crystal  space group  system  theory  remark  result  experimental value
Zr$_2$PdSe$_6$  No. 12  (001) surface plane, d$_{slab}$ = 10.1 Å  DFT-HSE06  -  calculated band gap 0.00 eV  -
SrAgP  No. 194  (11$\bar{2}$0) surface plane, d$_{slab}$ = 4.4 Å  DFT (LDA)  doubtful: it includes the strain energy of another functional's geometry  surface energy σ 1.08 J/m^2  -
Ti$_6$BP$_2$  No. 189  (10$\bar{1}$0) surface plane, d$_{slab}$ = 11.3 Å  DFT-PBEsol  -  density of electronic states g(E) within roughly 0.2 eV on either side of the Fermi level 1.032 states/eV per atom  -
Sr$_3$CoIrO$_6$  No. 167  -  DFT-PBEsol  -  density of electronic states g(E) within roughly 0.4 eV on either side of the Fermi level 0.479 states/eV per atom; spin polarisation of the electronic states near the Fermi level -53.37 %; largest on-site spin moment 2.623 Bohr magnetons  ordered moment 3.6 μB (for Co, 4 K, neutron powder diffraction)
HfCrRuAl  No. 216  (110) surface plane, d$_{slab}$ = 15.4 Å  DFT-HSE06  -  calculated band gap 0.00 eV  -
MoSi2-type Ti2Pd  I4/mmm  Bi substituting for Pd, 1 in 9  DFT-PBEsol  -  density of electronic states g(E) within roughly 0.4 eV on either side of the Fermi level 0.877 states/eV per atom  -
Sr$_2$CoPtO$_6$  -  (100) thin film, roughly 8 Å in thickness, outermost O sites occupied by S  DFT-r2SCAN  -  net spin moment 0.35 μB/atom  -
ScMoO$_2$  No. 166  (11$\bar{2}$0) surface plane, d$_{slab}$ = 9.1 Å  r²SCAN+rVV10  doubtful: a missing or small moment may come from starting with too little spin, or none  work function Φ 2.57 eV  -
NaCuF$_3$  No. 62  (100) surface plane, d$_{slab}$ = 11.1 Å  DFT-PBEsol  doubtful  surface energy σ 0.37 J/m^2  -
In$_2$GaAs$_2$Sb  No. 164  point defect Si$_{Ga}$, on 1 of 4 sublattice sites  r²SCAN+rVV10  doubtful: it includes the strain energy of another functional's geometry  substitutional energy 0.60 eV  -
ZrS$_2$Br$_2$  -  point defect Cl$_{Br}$ in a sheet, Cl doping level: 6.25%  HISS  doubtful: the result may have an error that comes from the set-up or the analysis  electron affinity χ 4.26 eV  -
Nb12Al3Sn  Pmmm  neutral Nb vacancy (site 3 of 5), 32-atom cell  r²SCAN+SOC  -  density of electronic states g(E) within roughly 0.4 eV on either side of the Fermi level 1.055 states/eV per atom  -
Sr$_2$CaIr  No. 62  (010) surface plane, d$_{slab}$ = 4.8 Å  DFT-PBEsol  -  work function Φ 2.60 eV  -
YPtAl  No. 62  -  DFT-r2SCAN  -  formation enthalpy -1.26 eV/atom  -
Sc$_2$IrPt  No. 123  -  DFT-r2SCAN  -  cell volume per atom 17.1 Å³/atom  -
Ti4Ru2NiAl9  P4mm  neutral Ru vacancy (site 1 of 2), 32-atom cell  DFT-HSE06  -  density of electronic states g(E) within roughly 0.4 eV on either side of the Fermi level 0.495 states/eV per atom  -